DFT results

- triclinic CdHgZn2Se3Te (P1): PBE0 atomic volume 27.3 A^3/atom
- Ti2PtPd (Cmmm): LDA atomic volume 14.6 A^3/atom
- rhombohedral In3Ga5P2As6 (R3m): r2SCAN atomic volume 24.2 A^3/atom
- tetragonal Ti3Au (P4/mmm): BEEF-vdW atomic volume 17.3 A^3/atom; vs experiment: Ti3Au (Pm-3m): volume = 17.83 Å³/atom (diffraction)